Computed values

crystal & space group & functional & theoretical band gap [eV] & experimental value \\
\hline
Ag$_{48}$PbS$_{23}$ (silver lead sulfide) & Amm2 & r²SCANh & 0.56 & - \\
Hg$_{2}$BeBr$_{2}$Cl$_{2}$ & C2 & r²SCAN+rVV10 & 3.05 & - \\
Sr2PI & R-3m & HSE & 2.33 & - \\
PbIn4Te3 & I4/mcm & HSE & 0.00 & - \\
InGa$_{3}$Sb$_{3}$As & Pmn2$_{1}$ & HSE & 0.58 & - \\
Pt2SbTe & P-6m2 & r²SCAN & 0.00 & - \\
K$_{6}$FeSi$_{8}$ (potassium iron silicide) & P$\bar{1}$ & HSE & 1.20 & - \\
TaGeSi & P3212 & r²SCAN & 0.00 & TaGeSi (phase not stated): band gap = 0 eV (metallic, no gap) \\
AgCuZnSiS$_{4}$ & Pna2$_{1}$ & HSE & 2.90 & - \\
LiInS2 & Pna21 & PBE0 & 4.03 & band gap = 3.56 eV (295 K, optical transmittance) \\
stannite Ag$_{2}$CdGeSe$_{4}$ & - & HSE & 0.88 & - \\
Cs$_{2}$Al$_{4}$Sb$_{3}$Te$_{2}$I & P$\bar{4}$m2 & HSE & 1.69 & - \\
Li6Bi7Te14 & P2/m & r²SCAN+rVV10 & 0.20 & - \\
Ba$_{2}$YF$_{7}$ (barium yttrium fluoride) & C2/c & r²SCAN & 7.90 & - \\
AlTaO3 & Cm & r²SCANh & 2.54 & - \\
Y$_{2}$ZrO$_{4}$F$_{2}$ & P$\bar{3}$m1 & HSE & 5.80 & - \\